Simulation summary

Within HSE06@PBE, type-VIII clathrate elemental silicon (+1.2% uniaxial strain parallel to [001]) is found to have a theoretical min. direct gap of 1.939 eV. In experiments on unstrained Si (Fd-3m), the smallest direct gap is 3.5 eV (single crystal, approximate). PtCdF6 [R-3, no. 148] was studied in SevenNet-l3i5 (machine-learned potential), where its V/N equals 15.0 Å³/atom. Experimentally, it has a volume of 13.82 Å³/atom (diffraction). AlNbN2 [P3m1, no. 156] (fixed WAlN2 cell) was studied in PBE, where its average DOS within approximately ±0.2 eV of the Fermi level equals 0.548 states/eV per atom, its mean Fermi velocity ⟨v_F⟩ equals 2.416 10⁵ m/s, its free-carrier plasma energy averaged over all directions equals 3.033 eV, its intraband plasma frequency ω_p (E ∥ ab) equals 3.060 eV, its ω_p ∥ c equals 2.977 eV and its direction-averaged ρλ equals 14.69 10⁻¹⁶ Ω m². Fe3Pt [P4/mmm, no. 123] was studied in PW91, where its magnetization M equals 2.09 Bohr magnetons per atom. In experiments on Fe3Pt (Cu3Au (L1_2) type, ordered, Pm-3m), the saturation moment per atom is 2.2 μB (extrapolated to 0 K, magnetization). Within PBEsol, L12 Fe3Ni [Pm-3m] (at 3 GPa) is found to have an average DOS within approximately ±0.2 eV of the Fermi level of 1.105 states/eV per atom, a mean Fermi velocity ⟨v_F⟩ of 2.767 10⁵ m/s, a spin polarization near E_F of -67.28 % and a maximum atom-resolved spin moment of 2.651 μ_B. Within HSEsol, a sheet of In2S3 is found to have a CBM depth below vacuum of 3.86 eV. Ta3Sn3C4Ge2 [P3m1, no. 156] was studied in PBEsol (remark: doubtful: it includes the strain energy of another functional's geometry), where its ΔH_f equals 0.52 eV/atom. Within GW (G0W0@PBE), zinc-blende CdSe [F-43m] is found to have a theoretical electronic band gap of 1.16 eV. Measurements on CdSe (F-43m) find a band gap of 1.7 eV (sphalerite, 300 K, direct). Au2PbPSb [Amm2] (+2.4% uniaxial strain along [010]) was studied in PBE, where its average DOS within approximately ±0.2 eV of the Fermi level equals 0.349 states/eV per atom. A sheet of HfSe2 was studied in revPBE, where its m_e* equals 0.31 m0. HfBa3O5 [I4/mcm, no. 140] was studied in LAK (remark: doubtful: it includes the strain energy of another functional's geometry), where its ΔH_f equals -3.18 eV/atom. Within LDA, cubic spinel zinc gallium oxide (+3.6% [111] uniaxial strain, lateral dimensions fixed) is found to have a strain-induced change in total energy of 14.10 meV/atom and a σ (uniaxial, tension positive) of 12.03 GPa. Ge3S2Se [P-3m1] was studied in r2SCAN, where its V/N equals 20.5 Å³/atom. Within PBEsol, BaCaHf2O6 [P4/mmm] (remark: doubtful) is found to have a hole effective mass m_h* harmonically averaged over directions of 1.262 m0. GdRuAl3 [Pm-3m] was studied in PBE+U, where its V/N equals 18.1 Å³/atom. Within WC, aluminium oxide [R-3, no. 148] is found to have a theoretical min. direct gap of 5.863 eV. In the lab, Al2O3 (α (sapphire), R-3c) shows a band gap of 8.8 eV. Within PBE+D3(BJ), InS [C2/m] (+0.5% biaxial strain in the (001) plane) is found to have a hole effective mass m_h* harmonically averaged over directions of 0.307 m0, a strain-induced change in total energy of 0.303 meV/atom and a mean biaxial stress (tension positive) of 0.427 GPa. Within HSE06, Cd4MgSe2Te3 [I-4m2, no. 119] is found to have a theoretical electronic band gap of 1.65 eV. Mn4ScEuP4 [P2/m, no. 10] was studied in SevenNet-0 (machine-learned potential), where its V/N equals 16.0 Å³/atom. Within GFN1-xTB (tight binding), B3NP2 [P3m1, no. 156] is found to have a hole effective mass m_h* harmonically averaged over directions of 0.368 m0, a Hill shear modulus of 141.8 GPa, an E_Hill of 348.4 GPa, a single-crystal elastic constant C11 of 392.5 GPa and a single-crystal elastic constant C12 of 127.8 GPa. cubic cesium lead tribromide (-3% uniaxial strain parallel to [110]) was studied in PBEsol (remark: without LO-TO splitting), where its maximum zone-center phonon frequency (no LO-TO splitting) equals 109 cm⁻¹. Within PBEsol, TiAl3-type Ga3Ta (at 9 gigapascals) is found to have a V/N of 14.6 Å³/atom. When Ga3Ta (I4/mmm) at ambient pressure is measured, the volume is 16.05 Å³/atom (diffraction). Within PBEsol, WTa4N5 [P-6m2, no. 187] (+2% [0001] uniaxial strain, lateral dimensions fixed) is found to have an average DOS within approximately ±0.2 eV of the Fermi level of 0.252 states/eV per atom, a strain-induced change in total energy of 9.816 meV/atom and a σ (uniaxial, tension positive) of 14.63 GPa. Lu2InGaO6 [R3] was studied in PBEsol, where its ρ_calc equals 8.472 g/cm³, its average nearest-neighbor distance ⟨d_NN⟩ equals 2.065 Å, its cell length a equals 5.431 Å, its cell parameter along the c axis equals 14.51 Å and its ⟨d⟩ from the Lu site to its 6 NNs equals 2.223 Å. Within MACE-MPA-0 (machine-learned potential), ZrSiO4 [Cmmm] is found to have a V/N of 10.5 Å³/atom. As measured, ZrSiO4 (I41/amd) has a volume of 10.99 Å³/atom (diffraction). NbTaC2 [R-3m, no. 166] ((0001) biaxial strain, ε_∥ = +3.6%, ε_⊥ = 0) was studied in PBEsol+SOC, where its average DOS within approximately ±0.2 eV of the Fermi level equals 0.382 states/eV per atom and its mean Fermi velocity ⟨v_F⟩ equals 6.693 10⁵ m/s. Within LDA, LaTiO2S [P4/mmm] is found to have a V/N of 14.5 Å³/atom. Mo2SnWTe8 [P3m1, no. 156] was studied in LDA, where its V/N equals 25.4 Å³/atom. Within PBEsol, Sn2ZrSr3O9 [Cmmm, no. 65] is found to have a V/N of 13.7 Å³/atom. Within HSE06, cobalt dichloride [P-3m1, no. 164] is found to have a maximum atom-resolved spin moment of 2.689 μ_B. In the lab, CoCl2 (R-3m) shows an ordered moment of 3 μB (for Co, neutron diffraction). In2As3Al3N8 [Pm, no. 6] was studied in PET-OMat-S (machine-learned potential) (remark: without LO-TO splitting), where its maximum zone-center phonon frequency (no LO-TO splitting) equals 834 cm⁻¹. Within PBEsol, Ge3Si [P-6m2, no. 187] (-2% uniaxial strain parallel to [0001]) is found to have a V/N of 21.9 Å³/atom.